Calculated properties

* Sr<sub>2</sub>RaF<sub>6</sub> in I4/mmm: DFT (PBEsol) computed smallest direct gap 6.291 eV
* RhSrO<sub>6</sub>At in P312: r2SCAN meta-GGA computed smallest direct gap 0.846 eV
* Pb<sub>2</sub>HgBr<sub>4</sub> in C2/m, (110) face, 12.7-Å-thick slab: r²SCAN+rVV10 computed smallest direct gap 2.035 eV
* VNa<sub>2</sub>KO<sub>4</sub> in I-42m, (100) face, 5.7-Å-thick slab: HSE06 hybrid DFT computed smallest direct gap 4.930 eV
* lanthanum sulfide (La<sub>2</sub>S<sub>3</sub>) in C2/m, (010) face, 6.3-Å-thick slab: HISS computed smallest direct gap 3.599 eV [measured: bulk La2S3 (γ, Th3P4-defect structure, I-43d): optical gap 2.9 eV]
* Sn2ZrF8 in C2/m: HISS computed smallest direct gap 5.559 eV, hole mass (harmonic mean over directions) 1.081 m_e
* MoWS<sub>2</sub>Se<sub>2</sub> in Pmc2<sub>1</sub>, isolated sheet, 1-layer: r²SCAN+rVV10 computed smallest direct gap 1.723 eV [measured: MoWS2Se2 (alloy, P63/mmc): optical gap 1.74 eV (nanostructure, UV-Vis absorbance)]
* Sn<sub>2</sub>ZrS<sub>6</sub> in P-31m, isolated sheet, 3-layer: HSE06+D3 computed smallest direct gap 1.820 eV
* In2Ga2S3Se in Cm: HSE06+D3 computed smallest direct gap 1.937 eV
* MoTe2 in P-6m2, sheet, 4 layers: DFT-LDA computed smallest direct gap 1.060 eV [measured: MoTe2 (P63/mmc): smallest direct gap 1.06 eV (roughly, as the A exciton's energy, at an unstated temperature, by spectroscopic ellipsometry, on exfoliated multilayer flakes)]
* In<sub>4</sub>HgAs<sub>4</sub>Se in R3m, (11-20) face, 4.3-Å-thick slab: HSE06 hybrid DFT computed smallest direct gap 2.345 eV
* MoW<sub>3</sub>S<sub>8</sub> in Pm, isolated sheet, 1-layer: DFT-LDA computed smallest direct gap 1.799 eV [measured: Mo0.25W0.75S2 (alloy, P63/mmc): band gap 2.27 eV (1 layer, 300 K, scanning tunnelling spectroscopy)]
* Cs2SnBr4I2 in I4/mmm, (100) surface, 4.0 Å film: HSE06 hybrid DFT computed smallest direct gap 2.622 eV [measured: Cs2SnBr4I2 (alloy, Fm-3m): band gap 1.63 eV (film, from diffuse reflectance spectra)]
* In2AlAs3 in P63mc: HISS computed smallest direct gap 1.347 eV
* InLuO<sub>3</sub> in Pnma, (100) face, 11.4-Å-thick slab: HISS+SOC computed smallest direct gap 4.011 eV
* As<sub>2</sub>OS<sub>2</sub> in P1: HSE06+D3 computed smallest direct gap 2.186 eV, hole mass (harmonic mean over directions) 0.632 m_e